Simulation summary

calcium mercury germanide (CaHgGe) (P63mc) by DFT-PBEsol → reflectance at 589 nm 65.48 %, real part of the complex refractive index at 589 nm 4.899, extinction coefficient k at 589 nm 4.687, real part of the complex refractive index at 193 nm 0.893, extinction coefficient k at 193 nm 1.923
MgHg3Te4 (P-43m) by DFT (LDA) → formation enthalpy -0.3 eV atom⁻¹
SbSeI (P63mc) by GW (G₀W₀@PBE) → calculated smallest direct gap 1.669 eV
ordered ZnSe0.5Te0.5 (Cm) by DFT-r2SCAN → average distance from the Zn site to its 4 nearest neighbors 2.556 angstrom
C18H8N4O2 (C2/m), +2% axial strain in the [100] direction by rVV10 → average volume per atom 10 Å³ per atom; vs experiment: unstrained C18H8N4O2 (C2/m): volume = 10.04 Å³/atom (296 K, diffraction)
C28H26N4S4 (P-1), external pressure of 3 GPa by r²SCAN+D3(BJ) → length of lattice vector a 5.058 angstrom, b lattice parameter 6.627 angstrom, lattice parameter c 17.34 angstrom, mass per unit volume 1.688 g/cm^3, mean NN distance 1.197 angstrom, d_min(S–first shell) 1.722 angstrom; vs experiment: C28H26N4S4 (P-1): a = 5.27, b = 7.28, c = 18.461 Å (single crystal, 133 K, single-crystal X-ray diffraction, on the paper's own axes)
Cu2ZnTiS2Se2 (Ama2) by DFT-PBEsol → DOS near E_F (about ±0.4 eV) 0.453 states/eV per atom, spin polarization near E_F 18.96 %, largest single-site spin moment (m_max) 0.243 μ_B, relative energy E_rel (reference: Fmm2 ordering) 64.25 meV per atom
calcium osmium iron oxide (CaOsFeO6) (P-31m), using the BaOsFeO6 cell parameters by DFT-PBEsol → spin polarization near E_F -35.51 %, largest single-site spin moment (m_max) 2.049 μ_B
Ba2Na2Te2Se (C2/m) by PET-OMat-S (machine-learned potential) → G_VRH 12.44 GPa, Young's modulus (Voigt–Reuss–Hill average) 31.35 GPa, VRH Poisson's ratio 0.260, speed of sound (longitudinal, polycrystalline) 3.096 km s⁻¹, polycrystalline transverse sound velocity 1.764 km s⁻¹, Debye temperature from elastic wave velocities 172.4 K
BaIrGeO6 (P312) by MACE-MPA-0 (machine-learned potential) → G_VRH 30.77 GPa, Young's modulus (Voigt–Reuss–Hill average) 82.51 GPa, elastic stiffness c11 156.7 GPa, elastic stiffness c12 83.47 GPa, elastic stiffness c13 54.00 GPa, elastic stiffness c33 107.3 GPa
Ag2TcF6 (P-3m1) by WC → calculated VBM–CBM gap 0.0 eV
strontium oxide (SrO) (Pm-3m), external pressure of 15 GPa by DFT-PBEsol → electron band mass 0.45 m_e; vs experiment: SrO (Fm-3m) at ambient pressure: electron mass = 0.77 m_e (polaron, Hall mobility)
zirconium indium sulfide (Zr3In2S6) (C2/m), under biaxial strain of -1.5% in the (010) plane by DFT-r2SCAN → average volume per atom 23 Å³ per atom
CaCrCoC2 (I-4m2) by DFT-r2SCAN → B_0 112 GPa
La5As4Bi (I4/mmm), -3% axial strain in the [110] direction by WC → DOS near E_F (about ±0.2 eV) 0.104 states/eV per atom
Co-Au-In-Bi compound Co2Au3In2Bi (Pmm2) by DFT-PBEsol → maximum distance from Au to its first-shell neighbors 3.519 angstrom
W-Co-Pt compound W2CoPt9 (P4/mmm) by EAM (force field) → elastic stiffness c44 60.89 GPa, VRH Poisson's ratio 0.403, speed of sound (longitudinal, polycrystalline) 3.861 km s⁻¹, polycrystalline transverse sound velocity 1.556 km s⁻¹, Debye temperature from elastic wave velocities 211.7 K
NbZn2Ge (P4/mmm) by PET-MAD-S 1.6 (machine-learned potential) → B_0 122 GPa
Rb2CaCl2I2 (I4/mmm) by rSCAN → calculated VBM–CBM gap 4.7 eV
Pb4H6Cl10Si4 (P-1) by HISS → calculated smallest direct gap 3.298 eV
YAP (YAlO3), +3% biaxial strain parallel to (100), zero out-of-plane strain by DFT-r2SCAN → electron band mass 1.71 m_e
In5AlP5Sb (Pmm2) by DFT-r2SCAN → mass per unit volume 4.650 g/cm^3, mean NN distance 2.545 angstrom, length of lattice vector a 4.197 angstrom, b lattice parameter 4.197 angstrom, lattice parameter c 17.79 angstrom, average distance from the Al site to its 4 nearest neighbors 2.427 angstrom
zinc-blende Si0.5Ge0.5 by GFN1-xTB (tight binding) (remark: without LO-TO splitting) → highest-frequency Γ mode without LO–TO splitting 332 1/cm; vs experiment: Si0.5Ge0.5 (diamond-type random alloy, Fd-3m): highest zone-centre phonon = 490 cm⁻¹ (film, 300 K, Raman scattering)
indium sulfide (In2S3) (Cm) by DFT-PBEsol → calculated smallest direct gap 0.801 eV; vs experiment: In2S3 (β, I41/amd): smallest direct gap = 2.0 eV (300 K, optical)
BaBiSe2F (P4/nmm), +0.5% axial strain in the [110] direction by DFT-PBEsol → average volume per atom 27 Å³ per atom
Nb-Ru-Co-Pt compound NbRuCoPt (Pmmm), under biaxial strain of -1.5% in the (001) plane by DFT-r2SCAN → DOS near E_F (about ±0.2 eV) 0.532 states/eV per atom, average electron speed at the Fermi level 4.635 10⁵ m/s, strain energy per atom 10.47 meV per atom, ⟨σ_∥⟩ (tension positive) -8.002 GPa
C4H4N6O5 (P21/c) by HSE06+D3 → calculated VBM–CBM gap 2.4 eV; vs experiment: optical gap = 2.45 eV (295 K, optical absorption edge)
MgGeN2 (R-3m), -0.5% axial strain in the [1-100] direction by DD-r²SCANH → calculated VBM–CBM gap 4.4 eV; vs experiment: MgGeN2 (Pna21): band gap = 4.28 eV (film, optical transmittance)
C2H5N3O3 (Cc) by HISS → calculated VBM–CBM gap 5.3 eV
CaTaNO2 (Imma) by DFT-HSE06 → formation enthalpy -2.4 eV atom⁻¹
titanium aluminum nitride (Ti3AlN) (Pm-3m) by DFT-PBEsol → average volume per atom 14 Å³ per atom
Al-Mo-Cu compound Al3Mo2Cu (P4/mmm), using the Ti3Mo2Cu cell parameters by PET-OMat-S (machine-learned potential) → elastic stiffness c11 49.83 GPa, elastic stiffness c12 52.81 GPa, elastic stiffness c13 137.2 GPa, elastic stiffness c33 103.4 GPa, elastic stiffness c44 61.82 GPa